Simulation summary

rhombohedral graphite (C) in R-3m, sheet, 1 layer / rev-vdW-DF2 (remark: doubtful: differences from other cells or methods may come from unequal k-meshes, smearings or other settings; without LO-TO splitting) / ω_max(Γ) 1570 cm⁻¹
HfTiO₄ in I4₁/a / DFT-PBE / formation energy from the elements -3.29 eV/atom; vs experiment: HfTiO4 (orthorhombic alpha-PbO2 type, disordered, Pbcn): formation enthalpy = -2034 kJ/mol (powder, 298 K, oxide-melt solution calorimetry with tabulated oxide enthalpies)